HSE06 gives ruthenium vanadium oxide (Ru₂VO₆) (P4₂/mnm, #136) a density of states within about 0.4 eV of the Fermi energy of 0.273 states/eV per atom.
In experiments on Cu3P2O8 (P-1), the ordered moment is 0.68 μB (for Cu). LDA predicts that Cu₃P₂O₈ (P1̄, #2) (remark: not the ground state) has a density of states within about 0.4 eV of the Fermi energy of 0.394 states/eV per atom, a degree of spin polarisation around EF of -8.04 % and a maximum local spin moment of 0.465 Bohr magnetons.
r²SCAN+D3(BJ) predicts that zirconium niobium molybdenum sulfide (Zr₂NbMoS₈) (Imm2, #44) has a density of states within about 0.4 eV of the Fermi energy of 0.285 states/eV per atom.
r²SCAN predicts that C₆H₁₄AgN₄O₁₂ (P1̄, #2) (+2% biaxial strain parallel to (001)) (remark: doubtful: the average over energy may be far from the value at the Fermi level itself, and can even change the other way) has a density of states within about 0.4 eV of the Fermi energy of 0.086 states/eV per atom.
r²SCAN predicts that Hf₂CN (I4₁/amd, #141) has a density of states within about 0.4 eV of the Fermi energy of 0.201 states/eV per atom and an energy relative to the ordered Pmm2 structure of -11.07 meV/atom.
r²SCAN predicts that scandium nickel arsenide (ScNi₄As₂) (P4₂/mnm, #136) has a density of states within about 0.4 eV of the Fermi energy of 0.712 states/eV per atom.
r²SCAN predicts that potassium hafnium lead oxide (KHf₂PbO₆) (C2/c, #15) (in the KTi₂PbO₆ lattice) has a density of states within about 0.4 eV of the Fermi energy of 0.177 states/eV per atom.
r²SCAN+rVV10 predicts that Ni6Pd2Sn3Sb (Pmm2) (-0.5% uniaxial strain along [001]) has a density of states within about 0.4 eV of the Fermi energy of 0.608 states/eV per atom, a strain energy per atom of 0.166 meV/atom and a uniaxial stress (tension positive) of -0.719 GPa.
v2-sregTM predicts that lanthanum indium selenide (La₄In₅Se₁₃) (Pbam, #55) (in the La₄In₅S₁₃ lattice) has a density of states within about 0.4 eV of the Fermi energy of 0.157 states/eV per atom.
r²SCAN predicts that AlIn2Sb3 (Imm2) has a density of states within about 0.4 eV of the Fermi energy of 0.320 states/eV per atom.
LDA predicts that ScIn₂SiS₂ (C2/c, #15) (at 2 gigapascals) has a density of states within about 0.4 eV of the Fermi energy of 0.273 states/eV per atom.
vdW-DF2 predicts that 4H(b)-tantalum diselenide (under uniaxial strain of -2.4% in the [112̄0] direction, other dimensions fixed) has a density of states within about 0.4 eV of the Fermi energy of 0.567 states/eV per atom.